- gaseous Co(PF3)3, name: tris(trifluorophosphine)cobalt: B2GP-PLYP-D3(BJ)//ωB97X-D3(BJ) (remark: not checked against measurements; the double hybrid and the other functionals disagree; spin-contaminated) EA (vertical) 4.05 eV, adiabatic electron affinity EA_ad 5.00 eV, vertical detachment energy (VDE) of the anion 5.77 eV
- Ba-Ir-In compound BaIrIn₄ in Pmma, r2SCAN-relaxed structure, b < c < a: r²SCAN a-axis ρ₀λ figure of merit in the constant-mean-free-path approximation 30.7 ×10⁻¹⁶ Ω m², product of bulk resistivity and electron mean free path for current along b, with constant mean free path 20.8 ×10⁻¹⁶ Ω m², ρ₀λ product along c (constant mean free path approximation) 39.9 ×10⁻¹⁶ Ω m², resistivity-mean free path product ρλ in the constant-λ approximation (from the orientationally averaged conductivity) 28.4 ×10⁻¹⁶ Ω m²
- amorphous HfO2 with 6.7 OH per nm², reaction Ru(tmm)(CO)3 → Ru(tmm)(CO)2* + CO (Ru(tmm)(CO)3 = tricarbonyl(trimethylenemethane)ruthenium) at a full inhibitor layer of (dimethylamino)trimethylsilane (bound by SiMe3(NMe2) + H* → SiC3H9* + C2H7N; 2.5 per nm²), less one molecule per cell,, 1.19 nm² cell, gas at 10 Pa: transition-state theory on ωB97M-V//r2SCAN+rVV10 (remark: not checked against measurements; an unconfirmed saddle; one patch of a glass that a learned potential made; the top may be a constrained point on the way into the layer; with estimated vibrations) log10 of the net turnover frequency in s⁻¹ at 150 °C, neglecting competing reactions -12.1, log10 of the net turnover frequency in s⁻¹ at 250 °C, neglecting competing reactions -10.1, log10 of the net turnover frequency in s⁻¹ at 350 °C, neglecting competing reactions -8.7
- bixbyite In₂O₃ in Ia-3, substitutional Ca impurity at the In site, Wyckoff 24d, CN = 6 (O), d_avg = 2.19 Å: r²SCAN shortest Ca–O bond length, q = -1 2.24 Å, calcium displacement from the lattice site in the -1 charge state 0.01 Å
- amorphous SiO2 with 4.1 OH per nm², reaction O-H* + AlMe2(OiPr) → O-AlMe(OiPr)* + CH4 (AlMe2(OiPr) = isopropoxodimethylaluminium) at a full inhibitor layer of acetic acid (bound by AcOH + OH* → C2H3O2* + H2O; 3.4 per nm²), less one molecule per cell,, 1.45 nm² cell: HSE06-D3(BJ)//r2SCAN+rVV10 (remark: not checked against measurements; one patch of a glass that a learned potential made; the slab has a lower form) saddle-point energy relative to the isolated reactants -0.58 eV, transition-state energy relative to the adsorbed state 0.81 eV, shift of the transition-state energy by the inhibitor, inhibited less uninhibited surface, each at its best site 0.54 eV, reaction energy before product desorption, relative to the separated reactants -2.29 eV, net reaction energy with reactants and products at infinite separation -2.52 eV
- β-Si₃N₄(0001) with 6.0 × 10¹⁴ NH₂/cm² and 6.0 × 10¹⁴ NH/cm², etch step (*N)2(*NH)Si(OCH3) + HF(g) + H2O(g) → (*N)2SiF(OCH3)···*NH2 + H2O(g) (HF adding across the Si-N back bond (to *NH), with H2O as the proton's relay), periodic slab with a lateral area of 1.50 nm²: transition-state theory on HSE06-D3(BJ)//r2SCAN+rVV10 with a ωB97M-V cluster correction (remark: r2SCAN+rVV10 missed its lab check on barriers; the products lie above the transition state) log10 of the rate constant in s⁻¹ for reaction from the adsorbed state at 25 °C -7.5, log10 of the rate constant in s⁻¹ for reaction from the adsorbed state at 250 °C 0.8, log10 of the rate constant in s⁻¹ for reaction from the adsorbed state at 600 °C 5.3
- an adlayer of NO on Si-terminated NbSi2(10-12), 1.53 nm² cell: r2SCAN+rVV10//rev-vdW-DF2 (remark: not checked against measurements; the surface itself rearranges; at best metastable in rev-vdW-DF2; lies above a mixture of thinner and denser layers in rev-vdW-DF2; may be too high, as it was run without spin) E_ads per adsorbate at 9.1 nm⁻² (average, negative = bound) -2.17 eV
- HCO* → CO* + H* on N/Ti-terminated TiN(100): harmonic transition-state theory on r2SCAN+rVV10//rev-vdW-DF2 (remark: the same calculation in rev-vdW-DF2 missed its lab check on barriers) log₁₀ of the forward rate constant kf (s⁻¹) at 200 °C 9.7, log₁₀ of the forward rate constant kf (s⁻¹) at 300 °C 10.5, log₁₀ of the forward rate constant kf (s⁻¹) at 400 °C 11.1, log10 of the reverse reaction rate per site in s⁻¹ at unit coverages and 300 °C 10.0
- a 5-atom Ir cluster on bare TiC(100), lowest form found, unreacted with the surface: r2SCAN+rVV10 (remark: this method missed its lab check; a larger cell may hold a lower, longer shape; rests on an intact structure that is metastable against reacting with the surface) Eb/n relative to isolated adatoms (positive = attractive) 1.03 eV, energy to remove one atom from the cluster as an isolated adatom 1.37 eV, formation energy per metal atom (reference: bulk metal) 1.48 eV, Eb/n relative to isolated gas-phase atoms (positive = bound) 6.10 eV, energy to split into supported clusters of 3 and 2 atoms 1.43 eV
- P21/c monoclinic Hf₀.₅Zr₀.₅O₂ with 12.5% Y and 6.25% Ce cation-site substitution and 3.12% compensating O-site vacancies, unstressed, disorder represented by a single Hf₁₃Zr₁₃Y₄Ce₂O₆₂ quasirandom cell: r2SCAN+rVV10 (remark: the monoclinic phase is strongly distorted) shortest cell edge in the pseudocubic setting 5.194 Å, intermediate-length cell edge in the pseudocubic setting 5.199 Å, maximum pseudocubic lattice parameter 5.344 Å
- Ca-Cu-In compound CaCuIn₂ in Cmcm, cell edges ordered a < c < b: r²SCAN unit-cell parameter a 4.423 Å, unit-cell parameter b 10.762 Å, c-axis lattice parameter 7.437 Å [measured: a = 4.442, b = 10.68, c = 7.449 Å (diffraction, on the paper's own axes)]
- a-InGaZnO₄ at a low density of 5.53 g/cm³, Ga atom (bonded to 4 O; 3.86 Å from the defect) at an O vacancy holding two H (charge +2; as one H on metal and a hydroxyl; the missing O was bonded to 2 In, 1 Ga and 1 Zn; nearest metals Ga at 1.7 Å, Zn at 2.0 Å, In at 2.6 Å, In at 2.9 Å and Ga at 3.1 Å): r²SCAN (remark: such values missed their lab check; a learned potential made the glass) nuclear quadrupole coupling constant C_Q of ⁷¹Ga -7.1 MHz, asymmetry ηQ of the quadrupole coupling tensor 0.62